* ZnCu₂GeTe₄ in I4̄, tetragonal, non-spin-polarized: HSE06 volume 27.5 Å³/atom
* Mo₇HfCr₈F₄₈ in R3̄, rhombohedral: r²SCAN+U volume 13.1 Å³/atom
* Al₂Rh₂La in P4/nmm, tetragonal: r²SCAN volume 18.9 Å³/atom
* Ga2SnI8 in C2/m: r²SCAN+rVV10 volume 43.5 Å³/atom
* Sc₁₅Mg₈BiO₃₂ in R3̄m, rhombohedral: r²SCAN0 volume 12.0 Å³/atom
* Ba2SnTe5 in Pnma: r²SCAN+rVV10 volume 36.6 Å³/atom [expt.: Ba2SnTe5 (P21/c): volume = 36.63 Å³/atom (293 K, diffraction)]
* Zn₈Cu₁₅AgSi₈S₃₂ in P1, triclinic: r²SCANh volume 18.1 Å³/atom
* Mn₅Cu₂NdO₁₂ in Immm, orthorhombic: r²SCAN volume 9.8 Å³/atom
* Zn₂CaAs₂ in P3̄m1, trigonal: r²SCANh volume 20.8 Å³/atom [expt.: volume = 21.03 Å³/atom (diffraction)]
* CoMn in P4/nmm, tetragonal: r²SCAN volume 12.3 Å³/atom
* Li₄Ni₃SnP₄O₁₆ in Pm, monoclinic: r²SCAN+U+rVV10 volume 10.6 Å³/atom
* VNiO₄ in C2/m, monoclinic: r²SCAN+U volume 11.1 Å³/atom
* Co₃Cu₃Te₂O₁₂ in I2₁3, cubic: r²SCAN+U volume 11.0 Å³/atom
* Cu₃SiTe₄ in I4̄2m, tetragonal: r²SCAN+rVV10 volume 25.2 Å³/atom
* Tl3BiTe2 in I4/mmm: r²SCAN+rVV10 volume 31.8 Å³/atom
* orthorhombic SnSe in Pnma, orthorhombic: r²SCAN+rVV10 volume 27.3 Å³/atom [expt.: SnSe (Fm-3m): volume = 27.27 Å³/atom (diffraction)]
* Er2RhAl4Ge2 in I4/mmm: r²SCAN volume 18.7 Å³/atom
* Ba₅O₄ in I4/m, tetragonal: r²SCAN+rVV10 volume 23.9 Å³/atom
* Zn₃NiTi₈ in P4/mmm, tetragonal: r²SCAN volume 15.7 Å³/atom
* Zn₂Pd₂Sr₃P₄ in P3̄m1, trigonal: r²SCAN volume 21.4 Å³/atom
* SnZnY in P6₃/mmc, hexagonal: r²SCAN volume 23.2 Å³/atom
* MgAs2 in I4122: r²SCAN volume 24.2 Å³/atom
* Ba15Ti24SnO64 in Cm: r²SCAN volume 14.5 Å³/atom
* InCdAgS₃ in C222, orthorhombic: r²SCAN+rVV10 volume 24.5 Å³/atom
* K₂Cu(C₂H₃O₂N₃)₂·4H₂O in P2₁/c, monoclinic: r²SCAN volume 9.9 Å³/atom [expt.: volume = 10.15 Å³/atom (diffraction)]
* Ga₂La in P6/mmm, hexagonal, non-spin-polarized: r²SCAN volume 23.9 Å³/atom [expt.: Ga2La (P6/mmm): volume = 23.71 Å³/atom (diffraction)]
* Hf2Ir in Pnma: r²SCAN volume 19.9 Å³/atom
* sigma-PtNb₂: r²SCAN volume 17.0 Å³/atom
* Mn₆CrGe₆ in P6/mmm, hexagonal: r²SCAN volume 14.1 Å³/atom
* fcc Sr: r²SCAN+rVV10 volume 56.2 Å³/atom [expt.: volume = 56.32 Å³/atom (diffraction)]
* Ca₂Rb₂Si₃O₉ in Pc, monoclinic: r²SCAN+rVV10 volume 16.0 Å³/atom
* Nb₈Ti₇YC₁₆ in P1̄, triclinic: r²SCAN volume 11.0 Å³/atom